First-principles data

Calculations on Sn2Si5C6Ge (R3m) (at 2.5 GPa) with r²SCAN yield a lattice constant a of 3.278 Å, a lattice constant c of 58.39 Å, a density of 4.790 g/cm³, a mean distance to the nearest neighbour of 1.945 Å, a shortest distance from C to its first shell of neighbours of 1.818 Å and a longest distance from C to its first shell of neighbours of 2.200 Å.
With r²SCAN, we obtain for V3Mo13 (Amm2) a lattice constant a of 8.791 Å, a lattice constant b of 6.241 Å, a lattice constant c of 8.849 Å, a density of 9.578 g/cm³ and a mean distance to the nearest neighbour of 2.680 Å.
With r²SCAN, we obtain for Ag5Al2 (C2/c) a lattice constant a of 12.71 Å, a lattice constant b of 4.973 Å, a lattice constant c of 7.377 Å, a density of 8.480 g/cm³, a mean distance to the nearest neighbour of 2.785 Å and a β of the conventional cell of 94.31 °.
With r²SCAN, we obtain for Sc2Cu6Ge (C2/m) a lattice constant a of 8.535 Å, a lattice constant b of 5.253 Å, a lattice constant c of 5.835 Å, a density of 6.994 g/cm³, a mean distance to the nearest neighbour of 2.446 Å and a β of the conventional cell of 99.18 °.
With r²SCAN, we obtain for ordered Cd0.2Zn0.8O (Immm) (uniaxial strain ε = +3% along [010]) a lattice constant a of 3.035 Å, a lattice constant b of 4.568 Å, a lattice constant c of 15.32 Å, a density of 7.101 g/cm³, a mean distance to the nearest neighbour of 2.111 Å and a shortest distance from Cd to its first shell of neighbours of 2.284 Å.
Calculations on Ni5Al6 (Immm) with r²SCAN yield a lattice constant a of 3.999 Å, a lattice constant b of 5.760 Å, a lattice constant c of 11.93 Å, a density of 5.505 g/cm³, a mean distance to the nearest neighbour of 2.451 Å and a shortest distance from Ni to its first shell of neighbours of 2.430 Å.
Calculations on Fe6In2SnSb (P-6m2) (FM state) with r²SCAN yield a lattice constant a of 4.327 Å, a lattice constant c of 10.52 Å, a density of 7.838 g/cm³ and a mean distance to the nearest neighbour of 2.483 Å.
Calculations on TiIr2Ga (I4/mmm) (uniaxial strain ε = -3% along [001]) with r²SCAN yield a lattice constant a of 4.119 Å, a lattice constant c of 6.676 Å, a density of 14.72 g/cm³, a mean distance to the nearest neighbour of 2.651 Å, a shortest distance from Ti to its first shell of neighbours of 2.651 Å and a longest distance from Ti to its first shell of neighbours of 2.913 Å.
Calculations on FeCo2Al3 (P4/mmm) with GGA-PBEsol yield a lattice constant a of 2.827 Å, a lattice constant c of 8.498 Å, a density of 6.227 g/cm³ and a mean distance to the nearest neighbour of 2.443 Å.
Calculations on CaZn3In (I4mm) (-1% biaxial strain in the (100) plane) with r²SCAN yield a lattice constant a of 4.291 Å, a lattice constant c of 11.14 Å, a density of 5.685 g/cm³, a mean distance to the nearest neighbour of 2.678 Å, a shortest distance from Zn to its first shell of neighbours of 2.506 Å and a longest distance from Zn to its first shell of neighbours of 3.067 Å.
Calculations on β-TaNO (P21/c) (at 5 GPa) with HSE06 yield a lattice constant a of 4.935 Å, a lattice constant b of 5.005 Å, a lattice constant c of 5.141 Å, a density of 11.19 g/cm³, a mean distance to the nearest neighbour of 2.013 Å and a shortest distance from Ta to its first shell of neighbours of 2.000 Å. As measured, TaNO (baddeleyite (monoclinic), P21/c) has a = 4.967, b = 5.035, c = 5.183 Å (300 K, powder XRD, on the paper's own axes).
Calculations on LuInS3 (Cmc21) with r2SCAN+D3(BJ) yield a lattice constant a of 3.967 Å, a lattice constant b of 19.40 Å, a lattice constant c of 6.448 Å, a density of 5.166 g/cm³ and a mean distance to the nearest neighbour of 2.493 Å.
Calculations on palladium ditelluride (Pa-3) (at 4 GPa) with r²SCAN yield a lattice constant a of 6.568 Å, a density of 8.478 g/cm³, a mean distance to the nearest neighbour of 2.715 Å and a mean distance from the Te site to its 4 nearest neighbours of 2.771 Å. In experiments on PdTe2 (Cd(OH)2 (C6) type, P-3m1) at ambient pressure, the density is 8.3 g/cm³ (single crystal, X-ray density).
With r²SCAN, we obtain for NbWMn4 (P-3m1) a lattice constant a of 4.728 Å, a lattice constant c of 7.758 Å, a density of 10.98 g/cm³, a mean distance to the nearest neighbour of 2.457 Å, a shortest distance from W to its first shell of neighbours of 2.718 Å and a longest distance from W to its first shell of neighbours of 2.904 Å.
With r²SCAN, we obtain for MgPd5Zn2 (I4/mmm) a lattice constant a of 4.116 Å, a lattice constant c of 13.77 Å, a density of 9.782 g/cm³ and a mean distance to the nearest neighbour of 2.637 Å.
With r²SCAN, we obtain for ordered Zr0.5Ti0.5PdCuAl (P-4m2) (uniaxial strain ε = +0.75% along [001]) a lattice constant a of 4.357 Å, a lattice constant c of 6.348 Å, a density of 7.345 g/cm³, a mean distance to the nearest neighbour of 2.661 Å, a shortest distance from Al to its first shell of neighbours of 2.626 Å and a longest distance from Al to its first shell of neighbours of 3.174 Å.
With r2SCAN+rVV10, we obtain for AgCrP2S6 (P2/c) (-1.2% uniaxial strain along [001]) (remark: not the ground state) a lattice constant a of 6.757 Å, a lattice constant b of 10.61 Å, a lattice constant c of 5.843 Å, a density of 3.411 g/cm³, a mean distance to the nearest neighbour of 2.120 Å and a shortest distance from Cr to its first shell of neighbours of 2.412 Å. In experiments on AgCrP2S6 (P2/c), a = 6.745, b = 10.632 Å (powder, X-ray diffraction, on the paper's own axes).
Calculations on Mg4Sn3GeAs8 (P1) (+1% uniaxial strain along [001]) with HSE06 yield a lattice constant a of 6.906 Å, a lattice constant b of 7.250 Å, a lattice constant c of 8.615 Å, a density of 4.332 g/cm³, a mean distance to the nearest neighbour of 2.552 Å and a shortest distance from Ge to its first shell of neighbours of 2.439 Å.
Calculations on ScFeSb (P63mc) (FM state) with GGA-PBEsol yield a lattice constant a of 4.328 Å, a lattice constant c of 6.546 Å, a density of 6.960 g/cm³ and a mean distance to the nearest neighbour of 2.632 Å.
With r²SCAN, we obtain for Al4NP2As (P3m1) (at 7.5 GPa) a lattice constant a of 3.635 Å, a lattice constant c of 11.98 Å, a density of 3.134 g/cm³ and a mean distance to the nearest neighbour of 2.154 Å.
With GGA-PBEsol, we obtain for IrNiPd4 (Amm2) (-1.5% equibiaxial strain in (001)) a lattice constant a of 4.377 Å, a lattice constant b of 2.659 Å, a lattice constant c of 14.14 Å, a density of 13.65 g/cm³, a mean distance to the nearest neighbour of 2.659 Å and a shortest distance from Ir to its first shell of neighbours of 2.659 Å.
With r²SCAN, we obtain for MnZnCr3AlSe8 (R3m) a lattice constant a of 7.507 Å, a lattice constant c of 18.32 Å, a density of 5.208 g/cm³ and a mean distance to the nearest neighbour of 2.498 Å.
With r2SCAN+rVV10, we obtain for TiSnPtS6 (P3m1) a lattice constant a of 3.547 Å, a lattice constant c of 16.96 Å, a density of 4.979 g/cm³, a mean distance to the nearest neighbour of 2.461 Å, a shortest distance from S to its first shell of neighbours of 2.388 Å and a longest distance from S to its first shell of neighbours of 2.541 Å.
Calculations on KLiCrO4 (I-4) (+2% biaxial strain in the (001) plane) with HSE06 yield a lattice constant a of 5.668 Å, a lattice constant c of 7.811 Å, a density of 2.144 g/cm³, a mean distance to the nearest neighbour of 1.848 Å, a shortest distance from O to its first shell of neighbours of 1.631 Å and a longest distance from O to its first shell of neighbours of 1.631 Å.
Calculations on B11 TiAu (uniaxial strain ε = -1.6% along [001]) with r²SCAN yield a lattice constant a of 3.348 Å, a lattice constant c of 5.993 Å, a density of 12.10 g/cm³, a mean distance to the nearest neighbour of 2.723 Å, a shortest distance from Au to its first shell of neighbours of 2.723 Å and a longest distance from Au to its first shell of neighbours of 3.348 Å. Experimentally, unstrained TiAu (TiCu type (B11), P4/nmm) has a = 3.33 Å (room-temperature phase).
With GGA-PBEsol, we obtain for Cs2BaZn2Se4 (C2/m) a lattice constant a of 16.86 Å, a lattice constant b of 4.293 Å, a lattice constant c of 8.612 Å, a density of 4.889 g/cm³, a mean distance to the nearest neighbour of 2.764 Å and a β of the conventional cell of 112.2 °.
With r²SCAN, we obtain for ordered Sc2S0.5Se2.5 (C2/m) a lattice constant a of 16.63 Å, a lattice constant b of 3.822 Å, a lattice constant c of 7.743 Å, a density of 4.221 g/cm³, a mean distance to the nearest neighbour of 2.633 Å and a β of the conventional cell of 104.1 °.
With r²SCAN, we obtain for CaIn2SiO6 (Cc) a lattice constant a of 10.78 Å, a lattice constant b of 9.129 Å, a lattice constant c of 5.585 Å, a density of 5.003 g/cm³, a mean distance to the nearest neighbour of 1.897 Å and a β of the conventional cell of 108.0 °.
Calculations on ordered LiBa0.5Sr0.25Ca0.25Bi (C2/m) with r²SCAN yield a lattice constant a of 19.18 Å, a lattice constant b of 4.958 Å, a lattice constant c of 8.591 Å, a density of 5.756 g/cm³, a mean distance to the nearest neighbour of 3.061 Å and a β of the conventional cell of 116.6 °.
With r²SCAN, we obtain for Sr2Ti2Sb2OF2 (I4/mmm) (-1% equibiaxial strain in (001)) a lattice constant a of 4.064 Å, a lattice constant c of 21.30 Å, a density of 5.364 g/cm³, a mean distance to the nearest neighbour of 2.417 Å, a shortest distance from F to its first shell of neighbours of 2.478 Å and a longest distance from F to its first shell of neighbours of 2.478 Å. Experimentally, unstrained Sr2Ti2Sb2OF2 (I4/mmm) has a = 4.109 Å.
Calculations on Pb2SnNb3O9 (Cmmm) with r²SCAN yield a lattice constant a of 5.691 Å, a lattice constant b of 17.30 Å, a lattice constant c of 4.058 Å, a density of 7.948 g/cm³, a mean distance to the nearest neighbour of 2.189 Å and a shortest distance from Sn to its first shell of neighbours of 2.846 Å.
Calculations on ordered Ga0.2In0.8As0.2Sb0.8 (R3m) with r²SCAN yield a lattice constant a of 4.525 Å, a lattice constant c of 55.46 Å, a density of 5.526 g/cm³, a mean distance to the nearest neighbour of 2.744 Å, a shortest distance from In to its first shell of neighbours of 2.650 Å and a longest distance from In to its first shell of neighbours of 2.829 Å.